DFT results

In$_{3}$GaSe$_{3}$S, two-dimensional structure, +0.75% in-plane biaxial strain
functional: DFT-r2SCAN
remark: without LO-TO splitting
highest zone-center phonon: 294 cm-1

molybdenum disulfide (MoS$_{2}$), two-dimensional structure, +2.4% in-plane biaxial strain
functional: DFT (LDA)
ionization potential: 5.85 eV

Zn$_{2}$Hg$_{2}$Se$_{3}$Te in Pm, at 8 GPa
functional: DFT-PBEsol
electron effective mass: 0.13 m_e

Ti$_{2}$SiGe in Pmma
functional: DFT (LDA)
volume: 16.5 Å³/atom

cadmium zinc sulfide (CdZnS$_{2}$) in P3m1, -1% uniaxial deformation along [0001]
functional: AM05
energy relative to the unstrained cell: 0.669 meV/atom
uniaxial stress, positive in tension: -0.926 GPa

fcc nickel
functional: DFT (LDA)
volume: 10.0 Å³/atom
observed: volume 10.94 Å³/atom (293 K, diffraction)

AuHO in Aem2, (100) in-plane biaxial strain of -1.6%
functional: r2SCAN+D3(BJ)
volume: 12.1 Å³/atom

manganite (HMnO$_{2}$), applied [100]–[010] shear of +0.75%
functional: mBJ
magnetic moment: 0.00 μB/atom

GeSi$_{3}$ in P$\bar{4}$m2
functional: DFT-PBE
elastic constant C33: 136.3 GPa
elastic constant C44: 69.04 GPa
Poisson's ratio (Hill average): 0.206
Vickers hardness (empirical estimate): 8.691 GPa
longitudinal speed of sound in a polycrystal: 7.177 km/s
transverse speed of sound in a polycrystal: 4.367 km/s

BAlAsBi in P3m1
functional: DFT-PBEsol
remark: doubtful: the cell is unstable against strain in DFT
elastic constant C11: 147.3 GPa
elastic constant C12: 62.05 GPa
elastic constant C13: 34.31 GPa
elastic constant C33: 122.0 GPa
elastic constant C44: -19.04 GPa

cubic barium stannate
functional: HSE06@PBE
calculated smallest direct gap: 2.450 eV
observed: smallest direct gap 3.5 eV (cubic perovskite, approximate)

calcium zirconium titanium oxide (Ca$_{2}$ZrTiO$_{6}$) in I4/m
functional: DFT-PBEsol
lowest optical phonon at the zone centre (negative if imaginary): -141.4 cm⁻¹
mean electronic relative permittivity: 5.410
long-wavelength refractive index (mean over directions): 2.326
birefringence (extraordinary less ordinary index): 0.026

indium yttrium aluminum nitride (In$_{2}$YAlN$_{4}$) in Fmm2
functional: HSEsol
remark: doubtful: it includes the strain energy of another functional's geometry
energy relative to the I-4 order: -17.21 meV/atom

pyrite-type RuS2 in Pa-3
functional: SevenNet-l3i5 (machine-learned potential)
formation energy: -0.54 eV/atom
observed: formation enthalpy -197 kJ/mol (single crystal)

CdI2-type iridium ditelluride, +2.25% uniaxial deformation along [11$\bar{2}$0]
functional: PBE+D3(BJ)
volume: 23.8 Å³/atom
observed: unstrained IrTe2 (C2): volume 23.77 Å³/atom (100 K, diffraction)

ZnAg3 in Cmmm
functional: DFT-PBEsol
remark: doubtful
density of states within about 0.2 eV of the Fermi level: 0.281 states/eV per atom

L10 NiPt in P4/mmm
functional: LAK
remark: doubtful: it includes the strain energy of another functional's geometry
formation energy: -0.20 eV/atom
observed: Pt0.5Ni0.5 (alloy, Fm-3m): formation enthalpy -9.264 kJ/mol (298 K, solid solution, from solid Pt and Ni)

Ni2In-type Cu$_{2}$In
functional: DFT-PBEsol
volume: 14.5 Å³/atom

intermetallic TiTaAl$_{2}$ in C2/m
functional: r2SCAN+SOC
remark: doubtful: it includes the strain energy of another functional's geometry
formation energy: -0.38 eV/atom

titanium niobium nitride (Ti$_{4}$NbN$_{5}$) in R$\bar{3}$m, [0001] axis strained by +3%, remaining dimensions unchanged
functional: SevenNet-0 (machine-learned potential)
energy relative to the unstrained cell: 9.912 meV/atom
uniaxial stress, positive in tension: 10.84 GPa

magnesium hafnium zirconium silicide (Mg$_{2}$HfZrSi$_{2}$) in P$\bar{3}$m1
functional: SevenNet-l3i5 (machine-learned potential)
remark: without LO-TO splitting
highest zone-center phonon: 326 cm-1

intermetallic RuIrCo$_{2}$ in C2/m, +1.6% uniaxial deformation along [010]
functional: DFT-PBE
lattice constant a: 8.498 Å
lattice constant b: 2.680 Å
lattice constant c: 4.551 Å
density: 13.41 g/cm³
mean distance to the nearest neighbour: 2.585 Å
shortest distance from Co to its first shell of neighbours: 2.580 Å

L11 NiCu in R$\bar{3}$m, +3% uniaxial deformation along [0001]
functional: DFT-PBEsol
mean transverse strain: -0.646 %

gallium aluminum selenide (GaAlSe$_{3}$) in Cm
functional: SCAN
remark: doubtful: it includes the strain energy of another functional's geometry
formation energy: -0.70 eV/atom